GGA-PBEsol gives H6MnO3F3 (space group R3m) a formation energy from the elements of -1.5 eV per atom.

PET-OMat-S (machine-learned potential) predicts that Co4Sc5Ge (space group #123) has a frequency of the lowest Γ-point optical mode (negative values denote imaginary frequencies) of 61.14 cm-1.

PET-OMat-S (machine-learned potential) gives Hf2Te (space group Cmcm) a volume of 22 Å3/atom.

GGA-PBEsol gives Cu4MnS5 (space group #82) a volume of 17 Å3/atom.

HSE gives Pt5Co6Ir (space group #65) (remark: doubtful: it includes the strain energy of another functional's geometry) a formation energy from the elements of -0.4 eV per atom.

LDA gives PbSiCl6 (space group #225) a volume of 31 Å3/atom.

HSE predicts that Cu6PdGe (space group #187) has an average DOS within approximately ±0.2 eV of the Fermi level of 0.209 states/eV per atom.

BEEF-vdW predicts that PbIn2C (space group #194) (remark: without LO-TO splitting) has a highest-frequency Γ mode without LO–TO splitting of 306 cm-1.

HSE gives ordered AgInS0.5Te1.5 (space group #5) (at p = 6 GPa) a computed VBM–CBM gap of 1.5 eV.

PBEsol+DMFT predicts that Cu2Ca3O5 (space group #71) (under biaxial strain of -0.5% in the (010) plane) (remark: doubtful: the run may have ended in a false, metastable or unconverged electronic or spin state) has a largest persistent d-electron local moment in the paramagnet of 0.526 Bohr magnetons, a maximum instantaneous local moment of a d shell of 0.862 Bohr magnetons and a quasiparticle mass enhancement factor m*/mb of 5.126.

HSE gives AlPtTi (space group #194) a computed VBM–CBM gap of 0.0 eV.

r²SCAN predicts that KHSe (space group #11) (in the RbHSe lattice) has a compression modulus of 7 GPa.

AM05 gives SnTi2N (space group #194) an average DOS within approximately ±0.2 eV of the Fermi level of 0.734 states/eV per atom.

r²SCAN gives ordered In0.25Ga0.5Al0.25Sb (space group #111) a formation energy from the elements of -0.2 eV per atom.

PET-OMAD-S (machine-learned potential) predicts that chalcopyrite MgSiP2 (uniaxially strained by +0.5% along [100]) has a volume of 21 Å3/atom. Experiment gives unstrained MgSiP2 (I-42d) a volume of 20.65 Å³/atom (diffraction).

rVV10 predicts that C7H8N4Te (space group P21) (-1% biaxial strain in the (010) plane) has a strain-induced change in total energy of 0.025 meV/atom and a mean in-plane normal stress in the tension-positive convention of -0.118 GPa.

HSE predicts that Cs2SCl2Br4 (space group #139) (in the Cs2SeCl2Br4 lattice) has a computed smallest valence-to-conduction band gap at the same k-point of 2.878 eV.

GGA-PBEsol predicts that Mo2NbSiN2 (space group #99) has a formation energy from the elements of -0.3 eV per atom.

HSEsol gives Ni3Pd3GeSi5 (space group #99) an average DOS within approximately ±0.4 eV of the Fermi level of 0.219 states/eV per atom.

optB88-vdW gives Sc4Au3Zn (space group P4/mmm) an average DOS within approximately ±0.2 eV of the Fermi level of 0.744 states/eV per atom.

r²SCAN+SOC gives Cs2CaZn2S4 (space group C2/m) an electron effective mass m* of 0.32 m₀.

LDA gives InScN2 (space group P3m1) a computed VBM–CBM gap of 0.8 eV.

r²SCAN gives CuBa2O3 (space group #71) (uniaxially strained by -2.4% along [010]) a longest Cu bond length in the first coordination shell of 2.008 Å and an average Poisson strain of 0.724 %.

LDA gives Al3PtTi2 (space group #194) (under biaxial strain of +3% in the (0001) plane) an average DOS within approximately ±0.4 eV of the Fermi level of 1.020 states/eV per atom and a maximum spin magnetic moment on a single atom of 0.000 Bohr magnetons.